formula	space group	case	functional	remark	result	measured
WC-type MoP	-	-	LDA	-	electronic DOS in a window of about ±0.4 eV centered on the Fermi energy 0.375 states/eV per atom	-
CoZnO$_3$	R-3, no. 148	magnesium-for-zinc substitution (Mg$_{Zn}$), 1 in 8	GGA-PBE	-	total magnetic moment per cell 8 Bohr magnetons; largest atomic spin magnetic moment 0.709 Bohr magnetons	-
Cs$_2$SnBrCl$_5$	I4mm, no. 107	(100) face, 7.4 Å film	GGA-PBEsol	-	average nearest-neighbor distance ⟨d$_{NN}$⟩ 2.704 Å; film thickness (nucleus to nucleus) 6.990 Å; shortest nearest-neighbor distance 2.425 Å	-
Al$_2$AsSb	R3m, no. 160	(11-20) face, 10.5 Å film	LDA	-	IP 5.02 eV	-
TiSi	Cmmm, no. 65	(100) face, 5.4 Å film	GGA-PBEsol	-	surface energy γ 1.80 J m-2	-
HfTiO$_4$	Pnc2, no. 30	-	GGA-PBE	-	relative permittivity ε$_r$ (electronic contribution, averaged over directions) 5.700; polarization-averaged long-wavelength refractive index 2.387	HfTiO4 (orthorhombic, Pbcn): refractive index = 2.08 (film, at 550 nm, as deposited, XPS Hf:Ti 0.48:0.52)
Pt2GeSi	Pmn21	-	PET-OMat-S (machine-learned potential)	-	V/N 16.1 Å^3/atom	-
LuAl$_3$	P6$_3$/mmc, no. 194	(0001) face, 9.2 Å film	LDA	-	electronic DOS in a window of about ±0.2 eV centered on the Fermi energy 0.688 states/eV per atom	-
WMoS$_2$Se$_2$	P3m1, no. 156	neutral tungsten antisite on the molybdenum site (W$_{Mo}$) (next to 6 Se), 36-atom cell, from the pure elements	PET-OMat-S (machine-learned potential)	doubtful: it includes the strain energy of another functional's geometry	formation energy 0.42 eV	-
Pd3Zn	P63/mmc	(0001) surface, 9.0 Å film	PW91	-	E$_{vac}$ − E$_F$ 4.93 eV	-
3R-MoSe$_2$	R3m, no. 160	isolated sheet, 3 layers	r²SCAN	doubtful	IP 5.19 eV	-
SnGeSi	C2, no. 5	-	GGA-PBEsol	-	computed E$_g$ 0.00 eV	-
Cd2PCl	P3m1	(11-20) surface, 6.4 Å film	LDA	-	IP 5.65 eV	-
Hf	Cmcm, no. 63	-	GGA-PBE	-	V/N 22.4 Å^3/atom	Hf (P63/mmc): volume = 22.38 Å³/atom (diffraction)
3R-WS$_2$	-	isolated sheet, 5 layers	PBE+D3(BJ)	-	average nearest-neighbor distance ⟨d$_{NN}$⟩ 2.408 Å; thickness excluding van der Waals radii 27.38 Å; average interlayer distance d 6.056 Å	-
VPtNi	Pmmm	-	GGA-PBE	-	electronic DOS in a window of about ±0.2 eV centered on the Fermi energy 0.795 states/eV per atom	-
PtBi2	I4/mmm	neutral Bi vacancy, 27-atom cell, Bi-rich	GGA-PBEsol	doubtful	formation energy 0.39 eV	-
Mo$_2$WS$_5$Se	P3m1, no. 156	vanadium-for-tungsten substitution, 1 in 4	PBE+D3(BJ)	-	a-axis lattice constant 3.179 Å; c-axis length 17.90 Å; doped-site bond distance d$_{avg}$, averaged over the 6 nearest neighbours 2.359 Å; volume change per atom -1.144 %	-
wurtzite MgSe	P63mc	-	GGA-PBEsol	-	formation energy from the elements -1.22 eV per atom	MgSe (NaCl type (B1), Fm-3m): formation enthalpy = -272 kJ/mol (298 K)
In$_2$GaAs$_2$Sb	P3m1, no. 156	-	GGA-PBE	-	electronic DOS in a window of about ±0.2 eV centered on the Fermi energy 0.076 states/eV per atom	-
GeSi$_2$N$_4$	P2$_1$/m, no. 11	(010) face, 7.4 Å film	HSE06@PBE	-	computed E$_g$ 2.34 eV	-
HfZrSi$_2$O$_8$	I-4m2, no. 119	aluminum-for-silicon substitution (Al$_{Si}$) (site 2 of 2), 1 in 6	PW91	doubtful	total magnetic moment per cell 0.458 Bohr magnetons; largest atomic spin magnetic moment 0.042 Bohr magnetons	-
BaSrZr$_2$O$_6$	Fm-3m, no. 225	-	GGA-PBE	doubtful: the cell and its end members may not have kept one structure	enthalpy of mixing ΔH$_{mix}$ from the Pm-3m end members BaZrO$_3$ and SrZrO$_3$ 3.132 meV/atom	-
VTaSe4	P-6m2	neutral V-on-Ta antisite, under -0.8% of biaxial strain in the (0001) plane, 24-atom cell, from the pure elements	GGA-PBE	doubtful: it includes the strain energy of another functional's geometry	formation energy 0.15 eV	-